DFT results

Calculations on NiCo [#62] with DFT (PBEsol) yield a density of states within about 0.2 eV of the Fermi energy of 1.026 states/eV per atom, a spin polarization near the Fermi level of -70.68 % and a max. atomic spin moment m$_{s}$ of 1.728 μB. Measurements on NiCo (alloy, Fm-3m) find an ordered moment of 1.8 μB (for Co, neutron diffuse scattering).

Calculations on Zr2PdSi2 [Immm] with TPSS (remark: doubtful: the average over energy may be far from the value at the Fermi level itself, and can even change the other way) yield a density of states within about 0.2 eV of the Fermi energy of 0.621 states/eV per atom.

With DFT (PBEsol), we obtain for ZrCoAs [P4/nmm] a density of states within about 0.2 eV of the Fermi energy of 0.858 states/eV per atom.

Calculations on ordered W$_{1.5}$Mo$_{0.5}$Si [#42] (+2% uniaxial deformation along [100]) with MS2 yield a density of states within about 0.2 eV of the Fermi energy of 0.623 states/eV per atom.

With HSE06+D3(BJ), we obtain for SnZrS$_{2}$Te$_{2}$ [#164] a density of states within about 0.2 eV of the Fermi energy of 0.143 states/eV per atom.

With HISS, we obtain for Sc2C [P-3m1] (at 8 GPa) a density of states within about 0.2 eV of the Fermi energy of 0.395 states/eV per atom and an average electron speed at the Fermi level of 2.895 10⁵ m/s.

With DFT (PBEsol), we obtain for FeNb$_{4}$Zr$_{2}$As$_{2}$ [#38] a density of states within about 0.2 eV of the Fermi energy of 0.502 states/eV per atom.

Calculations on Sc$_{3}$MgC [#65] (in the unit cell of MgSc$_{3}$O) with BEEF-vdW (remark: doubtful: the average over energy may be far from the value at the Fermi level itself, and can even change the other way) yield a density of states within about 0.2 eV of the Fermi energy of 1.165 states/eV per atom.

With WC, we obtain for MoZr$_{2}$C$_{2}$ [#187] (in the unit cell of Ti$_{2}$MoC$_{2}$) a density of states within about 0.2 eV of the Fermi energy of 0.306 states/eV per atom.

Calculations on Ni$_{5}$AgCo$_{2}$ [#3] (biaxially strained by +1.5% in the (001) plane, cell otherwise fixed) with WC yield a density of states within about 0.2 eV of the Fermi energy of 1.298 states/eV per atom, a spin polarization near the Fermi level of -74.25 % and a max. atomic spin moment m$_{s}$ of 1.796 μB.

With LAK, we obtain for GaTlCs$_{2}$Cl$_{6}$ [#123] (in the unit cell of Cs$_{2}$TlInCl$_{6}$) a density of states within about 0.2 eV of the Fermi energy of 0.159 states/eV per atom.

With r2SCAN+rVV10, we obtain for Zr2RuPt3Si4 [P-4m2] (at 5 GPa) a density of states within about 0.2 eV of the Fermi energy of 0.324 states/eV per atom.

Calculations on AgAu [#11] with DFT (PBEsol) yield a density of states within about 0.2 eV of the Fermi energy of 0.260 states/eV per atom, an average electron speed at the Fermi level of 11.57 10⁵ m/s, a Voigt–Reuss–Hill shear modulus of 36.46 GPa, an E$_{VRH}$ of 100.9 GPa, a VRH Poisson's ratio of 0.384 and an aggregate compressional wave velocity V$_{P}$ of 3.583 km s⁻¹.

Calculations on BaAg2Pd [Cmcm] (+1.6% biaxial strain in the (100) plane) with DFT (r2SCAN) yield a density of states within about 0.2 eV of the Fermi energy of 0.348 states/eV per atom, a strain energy of 1.937 meV atom⁻¹ and a half-trace of the in-plane stress tensor (compression negative) of 0.908 GPa.

With DFT (r2SCAN), we obtain for Cu$_{2}$GePbP$_{4}$ [#82] a density of states within about 0.2 eV of the Fermi energy of 0.481 states/eV per atom.

With DFT (r2SCAN), we obtain for TaMoN [P4/nmm] (-2% uniaxial strain along [001]) a density of states within about 0.2 eV of the Fermi energy of 0.272 states/eV per atom, a strain energy of 7.446 meV atom⁻¹ and a uniaxial stress σ (positive in tension) of -9.730 GPa.

With DFT (r2SCAN), we obtain for CuMn$_{4}$Hf$_{5}$ [#123] a density of states within about 0.2 eV of the Fermi energy of 0.904 states/eV per atom, a spin polarization near the Fermi level of -31.08 % and a max. atomic spin moment m$_{s}$ of 3.381 μB.

Calculations on Al$_{4}$CuNi$_{2}$ [#166] with DFT (r2SCAN) yield a density of states within about 0.2 eV of the Fermi energy of 0.456 states/eV per atom.

Calculations on Rb2CuPo2 [Ibam] (+1.5% biaxial strain in the (001) plane) with DFT-LDA yield a density of states within about 0.2 eV of the Fermi energy of 0.913 states/eV per atom.

With SCAN, we obtain for niobium monoxide (NbO) [#221] (+6.75% [001]/[110] shear strain) a density of states within about 0.2 eV of the Fermi energy of 0.359 states/eV per atom, a strain energy of 20.64 meV atom⁻¹ and a shear component of the stress tensor of 7.903 GPa.

Calculations on Pt$_{3}$Pd$_{2}$Co$_{4}$Fe [#25] (P = 5 GPa) with DFT (r2SCAN) yield a density of states within about 0.2 eV of the Fermi energy of 0.691 states/eV per atom, a spin polarization near the Fermi level of -55.33 % and a max. atomic spin moment m$_{s}$ of 3.205 μB.

Calculations on Pb$_{2}$Ir [#12] with TM yield a density of states within about 0.2 eV of the Fermi energy of 0.534 states/eV per atom.

With OFR2, we obtain for CoTa$_{2}$ [#140] (+1.6% uniaxial deformation along [001]) (remark: doubtful: the average over energy may be far from the value at the Fermi level itself, and can even change the other way) a density of states within about 0.2 eV of the Fermi energy of 0.904 states/eV per atom.

Calculations on GaPd$_{3}$ [#194] with HISS yield a density of states within about 0.2 eV of the Fermi energy of 0.245 states/eV per atom.

Calculations on Al$_{7}$Ti [#225] ((001) plane strained biaxially by +2%) with DFT-LDA yield a density of states within about 0.2 eV of the Fermi energy of 0.657 states/eV per atom, a strain energy of 5.844 meV atom⁻¹ and a half-trace of the in-plane stress tensor (compression negative) of 2.927 GPa.

With DFT (r2SCAN), we obtain for Sc3Ga [I4/mmm] a density of states within about 0.2 eV of the Fermi energy of 0.774 states/eV per atom, an average electron speed at the Fermi level of 1.904 10⁵ m/s and a total energy with respect to the P63/mmc structure of 46.49 meV atom⁻¹.

With revTPSS, we obtain for Hf$_{2}$LiCl$_{6}$ [#162] a density of states within about 0.2 eV of the Fermi energy of 0.784 states/eV per atom.

Calculations on PtRhV$_{2}$ [#65] with hybrid DFT (HSE06) yield a density of states within about 0.2 eV of the Fermi energy of 0.577 states/eV per atom and an average electron speed at the Fermi level of 6.247 10⁵ m/s.

With DFT-LDA, we obtain for CoReGe [#189] a density of states within about 0.2 eV of the Fermi energy of 1.092 states/eV per atom and a max. atomic spin moment m$_{s}$ of 0.000 μB.

With DFT (r2SCAN), we obtain for Co$_{2}$PtTi [#11] a density of states within about 0.2 eV of the Fermi energy of 0.656 states/eV per atom, a spin polarization near the Fermi level of -28.82 % and a max. atomic spin moment m$_{s}$ of 1.761 μB.

Calculations on VRh8 [I4/mmm] (at 9 GPa) with DFT-LDA yield a density of states within about 0.2 eV of the Fermi energy of 1.058 states/eV per atom.

Calculations on PbPd [#63] with DFT (r2SCAN) yield a density of states within about 0.2 eV of the Fermi energy of 0.512 states/eV per atom, an average electron speed at the Fermi level of 8.257 10⁵ m/s, a Voigt–Reuss–Hill shear modulus of 23.69 GPa, an E$_{VRH}$ of 65.50 GPa, a VRH Poisson's ratio of 0.383 and an aggregate compressional wave velocity V$_{P}$ of 3.250 km s⁻¹.